Simulation summary

Compound & Space group & System & Functional & Remark & Volume [Å³/atom] & experimental value \\
\hline
Ca₂MoWO₈ & #13 & 2 + 2 superlattice & hybrid DFT (HSE06) & - & 13.2 & - \\
Ti₄CdAu & #59 & 2 + 2 superlattice & DFT-PBEsol & doubtful: it relaxed to a cell whose proportions differ from the given one's by over 8% & 17.0 & - \\
chalcopyrite CuGaS2 & I-42d & - & DFT-PBEsol & - & 18.3 & volume = 18.72 Å³/atom (diffraction) \\
Cs2Cd2PBi & P4mm & - & DFT-PBEsol & - & 32.8 & - \\
La2Lu2SiGeO & I4mm & 1 + 1 superlattice & HSE12s & - & 23.4 & - \\
MnFeCo₂Ge₂ & #26 & 1 + 1 superlattice & MACE-MPA-0 (machine-learned potential) & - & 12.8 & - \\
Ti₂Ta₂NbWCo₂ & #115 & 2 + 2 superlattice & r2SCAN+rVV10 & - & 15.0 & - \\
V₂CoIrNi₂Si₆ & #7 & 2 + 2 superlattice & DFT (r2SCAN) & - & 13.7 & - \\
Ti2CO & P4/mmm & - & DFT-PBEsol & - & 9.6 & - \\
ZrSnO₄ & #59 & 2 + 2 superlattice & DFT-PBEsol & - & 11.3 & - \\
Rh₂Cu₃Ni₃ & #59 & 2 + 2 superlattice & DFT-PBEsol & - & 11.6 & - \\
chalcopyrite AgGaS2 & I-42d & - & DFT (r2SCAN) & - & 21.5 & volume = 21.30 Å³/atom (diffraction) \\
post-perovskite NaZnF3 & Cmcm & - & MACE-MPA-0 (machine-learned potential) & - & 12.1 & NaZnF3 (Pnma): volume = 11.72 Å³/atom (293 K, diffraction) \\
tetrataenite (NiFe) & - & - & MEAM (force field) & - & 11.5 & volume = 11.49 Å³/atom (diffraction) \\
Y₂Ag₂SiGe & #164 & 2 + 2 superlattice & hybrid DFT (HSE06) & - & 21.0 & - \\
NbMoAs2 & Pc & 2 + 2 superlattice & PET-MAD-S 1.6 (machine-learned potential) & - & 16.9 & - \\
YCoFeSiGe & #115 & 1 + 1 superlattice & LAK & - & 15.5 & - \\
CoGaGe & Pnma & - & PET-OMat-S (machine-learned potential) & - & 14.9 & - \\
Be4CoAl & F-43m & - & DFT-PBEsol & - & 8.7 & - \\
zirconium monotelluride & #187 & - & PET-MAD-S 1.6 (machine-learned potential) & - & 24.4 & volume = 23.68 Å³/atom (diffraction) \\
CrWNi6 & P4/mmm & 1 + 1 superlattice & DFT (r2SCAN) & - & 11.2 & - \\
TmCd₃ & #221 & - & CHGNet 0.3.0 (machine-learned potential) & - & 23.5 & TmCd3 (Cmcm): volume = 22.60 Å³/atom (diffraction) \\
MgZnC & #129 & 3 + 3 superlattice & DFT-PBEsol & - & 12.2 & - \\
cadmium cyanamide & #166 & - & r2SCAN+D3(BJ) & - & 13.2 & volume = 13.10 Å³/atom (diffraction) \\
TaNi & #51 & - & MACE-MPA-0 (machine-learned potential) & - & 14.3 & - \\
TaNbWAl & #99 & 3 + 3 superlattice & DFT-PBEsol & - & 16.6 & - \\
Ba₂Cu₂BiAs & #164 & 2 + 2 superlattice & DFT (r2SCAN) & - & 28.1 & - \\
Ba₂Sr₂AgAuO₄F₂ & #8 & 2 + 2 superlattice & DFT-PBEsol & - & 20.3 & - \\
HfZrCu₂Ga₂ & #187 & 2 + 2 superlattice & hybrid DFT (HSE06) & - & 16.5 & - \\
Li₂RuIrNi₂Ga₂ & #115 & 1 + 1 superlattice & SevenNet-l3i5 (machine-learned potential) & - & 12.5 & - \\
TaAsP & #8 & - & HISS & - & 16.6 & - \\
K2AlInSb2 & Cm & 3 + 3 superlattice & PET-OMAD-S (machine-learned potential) & - & 33.8 & - \\